LuSc<sub>2</sub>F<sub>9</sub> (R-3) was studied in DFT (r2SCAN), where its formation energy equals -4.2 eV/atom.
Within DFT (PBEsol), C15 TaV2 (Fd-3m) is found to have a formation energy of -0.1 eV/atom.
In the lab, TlCuS (P4/nmm) shows a formation enthalpy of -88.31 kJ/mol (298 K, EMF of cells with a Cu+ solid electrolyte). Within rVV10, TlCuS (P4/nmm) is found to have a formation energy of -0.3 eV/atom.
Within DFT (r2SCAN), KCu<sub>3</sub>S<sub>2</sub> (P-3m1) is found to have a formation energy of -0.6 eV/atom.
W<sub>2</sub>Cr<sub>3</sub>Fe (Amm2) was studied in DFT (PBEsol), where its formation energy equals 0.1 eV/atom.
Within SevenNet-0 (machine-learned potential), BaSr<sub>2</sub>Au<sub>3</sub>O<sub>6</sub> (C2/m) is found to have a formation energy of -1.5 eV/atom.
Within r²SCAN+SOC, Cd<sub>2</sub>Zn<sub>2</sub>S<sub>3</sub>Te (P3m1) (remark: doubtful: it includes the strain energy of another functional's geometry) is found to have a formation energy of -0.7 eV/atom.
V<sub>4</sub>Mo<sub>2</sub>N<sub>3</sub> (C2) was studied in DFT-LDA, where its formation energy equals -1.0 eV/atom.